Simulation summary

## Mo2Co3Si (P63/mmc)
DFT-PBE results
unit cell dimension a: 4.761 Å
cell length c: 7.384 Å

## monoclinic cobalt nickel silicide CoNi<sub>3</sub>Si<sub>8</sub> (C2/m), -1% uniaxial strain along [010]
DFT (LDA) results
unit cell dimension a: 12.50 Å
cell length b: 3.735 Å
cell length c: 6.538 Å
ρ: 5.075 g cm⁻³
⟨d<sub>NN</sub>⟩: 2.287 Å
minimum first-shell distance around Si: 2.279 Å

## tetragonal Cu<sub>2</sub>Ga<sub>3</sub>Al<sub>3</sub> intermetallic (P-4m2), at 10 GPa
DFT-PBEsol results
unit cell dimension a: 3.789 Å
cell length c: 7.679 Å
ρ: 6.283 g cm⁻³
⟨d<sub>NN</sub>⟩: 2.679 Å
minimum first-shell distance around Al: 2.679 Å
first-shell Al bond distance (max.): 2.700 Å

## La2CNIBr, sheet
DFT-PBEsol results
unit cell dimension a: 3.997 Å
cell length b: 7.479 Å
⟨d<sub>NN</sub>⟩: 2.279 Å
thickness excluding van der Waals radii: 6.934 Å

## trigonal Nb<sub>2</sub>SSe<sub>2</sub>Te (P3m1), +0.5% biaxial strain in the (0001) plane
PBE+D3(BJ) results
unit cell dimension a: 3.457 Å
cell length c: 12.58 Å
ρ: 6.420 g cm⁻³
⟨d<sub>NN</sub>⟩: 2.583 Å
minimum first-shell distance around Nb: 2.447 Å
first-shell Nb bond distance (max.): 2.603 Å

## tetragonal gallium aluminum antimonide GaAlSb<sub>2</sub> (P-4m2)
DFT-PBE results
unit cell dimension a: 4.400 Å
cell length c: 6.195 Å
ρ: 4.710 g cm⁻³
⟨d<sub>NN</sub>⟩: 2.690 Å

## tetragonal Be<sub>3</sub>MnCoZn<sub>3</sub> intermetallic (P-4m2)
DFT (LDA) results
unit cell dimension a: 3.489 Å
cell length c: 6.707 Å
ρ: 6.855 g cm⁻³
⟨d<sub>NN</sub>⟩: 2.381 Å
minimum first-shell distance around Be: 2.348 Å
first-shell Be bond distance (max.): 2.493 Å

## orthorhombic gadolinium scandate, -0.8% uniaxial strain along [010]
DFT-PBEsol results
unit cell dimension a: 5.739 Å
cell length b: 7.846 Å
cell length c: 5.464 Å
ρ: 6.755 g cm⁻³
⟨d<sub>NN</sub>⟩: 2.117 Å
minimum first-shell distance around Gd: 2.247 Å
measured: GdScO3 (orthorhombic perovskite, Pnma): a = 5.481, c = 7.929 Å (Pbnm setting, on the paper's own axes); unstrained GdScO3 (perovskite, Pnma): density 6.638 g/cm³ (from unit-cell volume)

## SnGeBi<sub>4</sub>Te<sub>8</sub>, isolated sheet
DFT-PBEsol results
unit cell dimension a: 4.334 Å
cell length b: 7.528 Å
⟨d<sub>NN</sub>⟩: 3.026 Å
thickness excluding van der Waals radii: 11.08 Å

## rhombohedral hafnium zirconium tungsten carbide HfZr<sub>3</sub>WC<sub>5</sub> (R3m), +3% uniaxial strain along [11-20]
DFT-PBEsol results
unit cell dimension a: 3.251 Å
cell length c: 39.45 Å
ρ: 9.440 g cm⁻³
⟨d<sub>NN</sub>⟩: 2.265 Å
minimum first-shell distance around Hf: 2.276 Å
first-shell Hf bond distance (max.): 2.332 Å

## tetragonal barium cadmium antimonide BaCdSb<sub>2</sub> (I4/mmm), -1.5% biaxial strain in the (001) plane
DFT-PBEsol results
unit cell dimension a: 4.458 Å
cell length c: 24.31 Å
ρ: 6.783 g cm⁻³
⟨d<sub>NN</sub>⟩: 3.114 Å
minimum first-shell distance around Ba: 3.481 Å
first-shell Ba bond distance (max.): 4.022 Å
measured: unstrained BaCdSb2 (SrZnBi2 type, I4/mmm): a = 4.558, c = 24.16 Å (single crystal, X-ray diffraction), density 6.56 g/cm³ (single crystal, X-ray density, X-ray diffraction)

## orthorhombic AgCu<sub>3</sub>Ni<sub>2</sub>Sn<sub>2</sub> intermetallic (Amm2)
DFT-PBE results
unit cell dimension a: 4.391 Å
cell length b: 5.694 Å
cell length c: 9.466 Å
ρ: 9.168 g cm⁻³
⟨d<sub>NN</sub>⟩: 2.644 Å
minimum first-shell distance around Sn: 2.670 Å

## monoclinic iron nickel ruthenium silicide FeNi<sub>2</sub>RuSi<sub>4</sub> (Pm), at 6 GPa
DFT-PBEsol results
unit cell dimension a: 5.431 Å
cell length b: 2.880 Å
cell length c: 6.001 Å
ρ: 6.839 g cm⁻³
⟨d<sub>NN</sub>⟩: 2.291 Å
average distance from the Fe site to its 6 nearest neighbors: 2.304 Å

## orthorhombic lithium bismuth titanium oxide LiBiTi<sub>2</sub>O<sub>6</sub> (Pmm2), +1.2% uniaxial strain along [100]
DFT-PBE results
unit cell dimension a: 3.764 Å
cell length b: 7.557 Å
cell length c: 4.836 Å
ρ: 4.920 g cm⁻³
⟨d<sub>NN</sub>⟩: 1.919 Å
minimum first-shell distance around Li: 1.993 Å

## Ca2Cu3O5 (Immm)
DFT-PBE results
unit cell dimension a: 3.207 Å
cell length b: 3.888 Å
cell length c: 18.72 Å
ρ: 4.992 g cm⁻³
⟨d<sub>NN</sub>⟩: 2.054 Å

## Sr2ZrTiO6 (P4mm), at 2 GPa
DFT-PBEsol results
unit cell dimension a: 5.618 Å
cell length c: 4.082 Å
ρ: 5.289 g cm⁻³
⟨d<sub>NN</sub>⟩: 2.076 Å
minimum first-shell distance around O: 1.818 Å
first-shell O bond distance (max.): 2.080 Å